Computed values

Calculations on YTiAl4 (F-43m) with GGA-PBEsol yield a bulk modulus of 98 GPa. Calculations on SiC (carborundum) (I2₁2₁2₁) with GGA-PBEsol (remark: without LO-TO splitting) yield a highest zone-center phonon of 864 cm⁻¹. In the lab, SiC (3-layer polytype, F-43m) shows a highest zone-centre phonon of 795 cm⁻¹ (Raman).